DFT results

hybrid DFT (HSE06) predicts that Ge₂Mg₃ (P4/mbm) has a calculated band gap of 0.0 eV.
hybrid DFT (HSE06) predicts that the (11-20) surface of SrTiSn3 (P63/mmc) (10.4 Å film) has a calculated band gap of 0.0 eV.
GW (G0W0@HSE06) gives AsCaMg₂P (P3m1) a calculated band gap of 2.4 eV.
DFT (r2SCAN) predicts that the HfMgSn₂ (101̄0) surface (R3̄m) (5.7 Å thick film) has a calculated band gap of 0.0 eV.
PBEsol+DMFT predicts that the AlO₅Ti₂ (001) surface (Cmcm) (14.5 Å thick film) has a calculated band gap of 0.0 eV.
N12-SX gives RbNbCl6 (R-3) a calculated band gap of 3.6 eV.
DFT (PBEsol) predicts that the Al₃InN₂P₂ (112̄0) surface (P3m1) (7.0 Å thick film) has a calculated band gap of 0.9 eV.
hybrid DFT (HSE06) predicts that Y2Ge5 (Pmmn) has a calculated band gap of 0.0 eV.
hybrid DFT (HSE06) gives Y3Ir (Pnma) a calculated band gap of 0.0 eV. Measurements on it find a band gap of 0 eV (metallic, no gap).
hybrid DFT (HSE06) gives the BrHK₂O (010) surface (P2₁/m) (8.4 Å thick film) a calculated band gap of 4.8 eV.
DFT (r2SCAN) predicts that AuCuPd₆V (Cm) has a calculated band gap of 0.0 eV.
hybrid DFT (HSE06) predicts that CoPt (P3̄m1) has a calculated band gap of 0.0 eV. In the lab, CoPt (phase not stated) shows a band gap of 0 eV (metallic, no gap).
hybrid DFT (HSE06) gives the C₄Hf₃Zr (110) surface (P4/mmm) (11.6 Å thick film) a calculated band gap of 0.0 eV.
hybrid DFT (HSE06) predicts that HfNbSn (I4/mmm) has a calculated band gap of 0.0 eV.
hybrid DFT (HSE06) predicts that a slab cut parallel to the (112̄0) plane of AlInSc₄ (thickness ~7 Å, Ge replacing the outermost Al atoms) has a calculated band gap of 0.0 eV.
r²SCAN+SOC gives the IrNbTiV (110) surface (F4̄3m) (8.7 Å thick film) a calculated band gap of 0.0 eV.
HSE12s gives BiO₃Y (R3c) a calculated band gap of 4.4 eV. In experiments on BiO3Y (defective fluorite-type cubic, Fm-3m), the smallest direct gap is 3.6 eV (film, spectroscopic ellipsometry and optical transmission).
DFT (LDA) gives Zn3CuS4 (P-43m) a calculated band gap of 0.0 eV.
DFT (PBEsol) gives the AuHfPd₂ (110) surface (P4/mmm) (7.3 Å thick film) a calculated band gap of 0.0 eV.
HSE06+D3 gives AgI₆NaTe (R3) a calculated band gap of 2.5 eV.
r²SCAN+SOC predicts that Pt5Se4 (P21/c) has a calculated band gap of 0.0 eV.
hybrid DFT (HSE06) predicts that Ge₄VW (P4/mmm) has a calculated band gap of 0.0 eV.
hybrid DFT (HSE06) gives AgAl (P4/nmm) a calculated band gap of 0.0 eV.
DFT (r2SCAN) gives the CePdSb (112̄0) surface (P6₃/mmc) (9.1 Å thick film) a calculated band gap of 0.0 eV.